DFT results

Q: What does r2SCAN give for orthorhombic InRh₂P in Pmmn, orthorhombic?
A: The plasma frequency is 5.18 eV, the rms Fermi velocity is 7.67 ×10⁵ m/s, the resistivity times mean free path is 14.4 ×10⁻¹⁶ Ω m², the lowest plasma frequency is 4.14 eV, the highest plasma frequency is 6.19 eV and the resistivity times mean free path along best axis is 10.4 ×10⁻¹⁶ Ω m².

Q: What does r2SCAN give for SrHfCu10 in Pmmm?
A: The reflectance (450 nm) is 53 %, the reflectance (550 nm) is 59 %, the reflectance (633 nm) is 64 % and the reflectance (650 nm) is 67 %.

Q: What does r2SCAN give for PbBi2Nb2O9 in I4/mmm?
A: The volume is 14 Å³ per atom.
Measurements on it find a volume of 13.78 Å³/atom (diffraction).

Task: estimate the r2SCAN with spin–orbit coupling result for orthorhombic Ca₄CN₄ in Pnma, orthorhombic.
Answer: valence spin splitting 0.00 meV, valence spin splitting coefficient α 0.00 eV Å, conduction spin splitting 0.00 meV and conduction spin splitting coefficient α 0.00 eV Å

Q: What does r2SCAN+rVV10 give for wurtzite InSb?
A: The bulk modulus is 46 GPa.
In experiments on InSb (zincblende, F-43m), the bulk modulus is 48 GPa (low-temperature limit).

Q: What does r2SCAN give for the 151Eu Mössbauer spectrum of Eu2Ta2O7Cl2 in C2/m?
A: The isomer shift against EuF3 (Eu) is 0.3 mm/s.

Q: What does r2SCAN with spin–orbit coupling give for cubic FeMnTiSb in F4̄3m, cubic?
A: The spin magnetisation is 0.82 T.

Q: What does r2SCAN give for Mn4AuGaC2 in P-6m2?
A: The electrons per atom (filled shells, Mn 3d) is 5.6, the band centre from the Fermi level (filled shells, Mn 3d) is -3.10 eV, the electrons per atom (filled shells, Au 5d) is 9.7, the band centre from the Fermi level (filled shells, Au 5d) is -4.86 eV, the electrons per atom (filled shells, Ga 4s) is 1.2 and the band centre from the Fermi level (filled shells, Ga 4s) is -6.92 eV.

Q: What does r2SCAN give for hexagonal CrTa₂B₆ in P6/mmm, hexagonal?
A: The sizes of spin moments (with spin-orbit coupling, Cr) is 2.39 μB and the net spin moment (with spin-orbit coupling) is 2.36 μB per formula unit.

Q: What does r2SCAN give for rhombohedral Mn₄CaS₈ in R3̄m, rhombohedral?
A: The mean Bader basin volume (Ca) is 14.1 Å³, the mean Bader basin volume (Mn) is 9.4 Å³ and the mean Bader basin volume (S) is 27.7 Å³.

Q: What does r2SCAN give for four-layer Aurivillius Ti₄Bi₄SrO₁₅ in Cmc2₁, orthorhombic?
A: The elastic constant (C44) is 30.5 GPa, the elastic constant (C55) is 69.8 GPa and the elastic constant (C66) is 74.1 GPa.

Q: What does HSE06 give for KNaPdH4 in I-4m2?
A: The computed least direct gap is 3.53 eV and the computed band gap with spin-orbit coupling is 3.48 eV.

Task: estimate the r2SCAN result for monoclinic Al₃Ga₄Mo₂ in C2/m, monoclinic.
Answer: absorption of a small sphere in water (400 to 700 nm) 6.9 μm²/μm³ and absorption of a small sphere in water (700 to 1350 nm) 3.7 μm²/μm³

Q: What does r2SCAN give for tetragonal RhNi₂MgB in P4/mmm, tetragonal?
A: The states at the Fermi level per eV per atom of its element (Ni 3d) is 0.11, the states at the Fermi level per eV per atom of its element (Rh 4d) is 0.094 and the states at the Fermi level per eV per atom of its element (B 2p) is 0.012.

Task: estimate the r2SCAN with spin–orbit coupling result for tetragonal PaLi₃O₄ in I4/mmm, tetragonal.
Answer: valence spin splitting 0.00 meV, valence spin splitting coefficient α 0.00 eV Å, conduction spin splitting 0.00 meV and conduction spin splitting coefficient α 0.00 eV Å

Task: estimate the r2SCAN+rVV10 shifted to the HSE06 gap result for hexagonal BiRb₂Cs₄As in P6̄m2, hexagonal.
Answer: refractive index at 589 nm (across c) 1.70 and refractive index at 589 nm (along c) 2.34

Task: estimate the r2SCAN result for CrNi4Rh in P-1.
Answer: net moment 0.0 μB per atom

Q: What does r2SCAN give for Ba2Pd2In in Fdd2?
A: The reflectance (450 nm) is 44 %, the reflectance (550 nm) is 47 %, the reflectance (633 nm) is 54 % and the reflectance (650 nm) is 56 %.

Task: estimate the r2SCAN+rVV10 result for La6As3Se2S in C2/m.
Answer: resistivity times mean free path along worst axis 22.9 ×10⁻¹⁶ Ω m²

Q: What does r2SCAN+rVV10 give for monoclinic VSe₂ in C2/m, monoclinic?
A: The field gradient Vzz (V) is -2.40 ×10²¹ V/m², the field gradient's asymmetry (V) is 0.51, the quadrupole coupling size (V) is 3.02 MHz, the highest NQR line (V) is 0.629 MHz, the field gradient Vzz (Se) is -9.33 ×10²¹ V/m² and the field gradient's asymmetry (Se) is 0.17.

Task: estimate the r2SCAN+U result for rhombohedral MoCr₂YO₆ in R3, rhombohedral.
Answer: electron density of states mass 5.0 m_e, effective density of conduction states at 300 K 2.8e+20 per cm³, distance to the next conduction band of its spin 0.00 eV, distance to the conduction bottom of the other spin 0.95 eV, hole mass 4.3 m_e and hole density of states mass 8.9 m_e

Task: estimate the r2SCAN result for V4AuSiC2 in P-6m2.
Answer: permittivity at 633 nm (ε1) -5.9 and permittivity at 633 nm (ε2) 22

Q: What does r2SCAN give for tetragonal FeMnCaSi₂ in I4̄m2, tetragonal?
A: The states at the Fermi level is 0.44 per eV per atom.

Q: What does r2SCAN+rVV10 give for TlPbSbBr6 in P-31c?
A: The distance to the next valence band is 0.48 eV.